formula	symmetry	case	method	remark	result	expt.
Sc3InSe6(0001) surface	R3, #146	-	DFT (r2SCAN)	-	surface energy 0.20 J/m²	-
CuNbN2	R-3m, #166	-	HSE06, on the structure from r2SCANh	-	electronic permittivity in HSE06 11.79	-
IrAs2	P-1, #2	-	r2SCAN+D4	-	formation energy -0.13 eV per atom	-
Zr5AlSn2(310) surface	I4/mcm, #140	-	DFT (r2SCAN)	-	surface energy 1.75 J/m²	-
Zn4Ta2O9	P-3c1, #165	-	DFT (r2SCAN)	-	net magnetic moment 0.00 μB per atom	-
CaGeTe2	R-3m	-	optB86b-vdW	-	net magnetic moment 0.00 μB per atom	-
CdAlSbSe	R3m	-	AMSET without the carriers' screening of phonons (r2SCAN's bands fitted to HSE06's, with spin-orbit coupling)	-	mobility of holes at 600 K by AMSET 61 cm²/(V s); peak power factor with holes at 600 K by AMSET 6.9 μW/(cm K²); Seebeck coefficient with 10¹⁹ holes per cm³ at 600 K by AMSET 276 μV/K; peak figure of merit with holes at 600 K for an assumed lattice 0.33; mobility of holes at 600 K by AMSET along the second-best axis 88 cm²/(V s); rate at which polar phonons scatter holes in the pure crystal at 600 K 73.1 per ps	-
Cu9In11Se20	I-4, #82	-	r2SCAN+rVV10	-	volume 25.0 Å³ per atom	-
YMoN2(112) surface	Pnma, #62	-	DFT (r2SCAN)	-	surface energy 1.86 J/m²	-
Ca2Si5N8(001) surface	Cc, #9	-	DFT (r2SCAN)	may be polar	surface energy 2.20 J/m²	-
Mg3Ir2P2(041) surface	Cmcm, #63	-	DFT (r2SCAN)	-	surface energy 1.25 J/m²	-
CaPtF6	R-3, #148	-	r2SCAN+rVV10	-	volume 13.9 Å³ per atom	volume 14.64 Å³/atom (diffraction)
W2O4(PO4)	P212121	-	DFT (r2SCAN)	-	volume 13.9 Å³ per atom	volume 13.69 Å³/atom (diffraction)
GdInO3	P63cm	-	DFT (r2SCAN)	-	largest longitudinal piezoelectric strain coefficient 0.3 pC/N; largest longitudinal piezoelectric stress coefficient 0.01 C/m²; largest transverse coefficient e31,f of a clamped film 0.06 C/m²; hydrostatic piezoelectric coefficient 0.3 pC/N; least principal strain coefficient in a field along the polar axis -0.3 pC/N; largest piezoelectric shear coefficient 0.4 pC/N	-
Ca2Sb2O7	Imma, #74	-	r2SCAN+U, from the elastic constants	-	longitudinal sound speed of a polycrystal 7.42 km/s; shear sound speed of a polycrystal 4.32 km/s; Debye temperature from the elastic constants 610 K	-
SrC4O4	I4/mcm, #140	-	hybrid DFT (HSE06)	-	calculated least direct gap 4.17 eV	-
RbBSe3	P21/c, #14	-	DFT (r2SCAN)	-	calculated band gap 1.89 eV	-
PtZn2Ga	F-43m, #216	-	DFT (r2SCAN)	-	density 11.37 g/cm³; energy above competing phases 203 meV/atom; cohesive energy 3.13 eV/atom; states at Fermi level 0.23 per eV per atom	-
In4Te3	Pnnm, #58	-	DFT (r2SCAN)	-	density 6.02 g/cm³; energy above competing phases 13 meV/atom; cohesive energy 2.74 eV/atom	-
berthierite (FeSb2S4)	-	-	DFT (r2SCAN)	-	formation energy -0.34 eV per atom	formation enthalpy -256.2 kJ/mol (298.15 K, critical compilation of equilibrium and calorimetric data)
BaZrTe3	Pnma, #62	start: r²SCAN	G₀W₀@r2SCAN	-	least direct gap by G0W0 from r2SCAN 0.17 eV; excess of the least direct gap over the band gap by G0W0 from r2SCAN 0.00 eV	-
NbS	P-6m2, #187	-	DFT (r2SCAN)	-	formation energy -1.07 eV per atom	-
Pt2PdSi	C2/m, #12	spin-orbit: if heavy	the Boltzmann equation for a metal (r2SCAN, scaled by Ziman's formula, with PBEsol's spin-orbit correction)	-	phonon-limited resistivity at 77 K by Ziman's formula in r2SCAN, with any correction for spin-orbit coupling 6.26 μΩ cm	-
Pb5Zr3Ti2O15	Cm	-	r2SCANh, of the electrons alone, at long wavelengths	-	birefringence 0.096; refractive index 2.355	PbZr0.6Ti0.4O3 (alloy, R3m): refractive index 2.45 (film, at 800 nm, ellipsometry)
alpha-ZnP2O6	C2/c, #15	-	HSE06 with spin-orbit coupling	-	excess of the least direct gap over the band gap by HSE06 with spin-orbit coupling 0.05 eV; narrowing of HSE06's band gap by spin-orbit coupling 0.00 eV	-
CuRu2V3O12	P-1, #2	-	r2SCAN+U	the magnetic order is undecided	largest atomic moment 0.87 μB; magnetisation 0.20 T; size of the spin polarisation at Fermi level 100 %; lead of parallel spins over the best other order 2 meV per magnetic atom	-
Y2CH2	P-3m1, #164	-	DFT (r2SCAN)	-	transmittance of daylight through a film 10 nm thick 52 %; plasmonic quality −ε1/ε2 at 633 nm 0.00; reflectance at 633 nm 34 %; contrast of the reflectance between polarisations at 633 nm 0 points	-
Zn5In2Te8	C2, #5	-	r2SCAN+rVV10	-	net magnetic moment 0.00 μB per atom	-
La4ZnTe3	Cmmm, #65	-	r2SCAN, from the optical spectrum	-	plasma energy of the free electrons 2.14 eV	-
ZrCu5	F-43m	-	isotropic Eliashberg theory in r2SCAN	-	superconducting temperature by isotropic Eliashberg theory 0.8 K	-
Pd2InTe	P21/c, #14	-	r2SCAN, from the optical spectrum	-	plasma energy of the free electrons 3.09 eV	-
α-Cu3V2O8	P-1, #2	-	r2SCAN+U	without scattering by spins	lattice thermal conductivity along a at 300 K by the Boltzmann equation in r2SCAN+U 3.29 W/(m K); lattice thermal conductivity along b at 300 K by the Boltzmann equation in r2SCAN+U 2.19 W/(m K); lattice thermal conductivity along c at 300 K by the Boltzmann equation in r2SCAN+U 3.36 W/(m K); lattice thermal conductivity in its best direction at 300 K by the Boltzmann equation in r2SCAN+U 4.20 W/(m K); mean lattice thermal conductivity with one isotope of each element at 300 K by the Boltzmann equation in r2SCAN+U 2.92 W/(m K)	-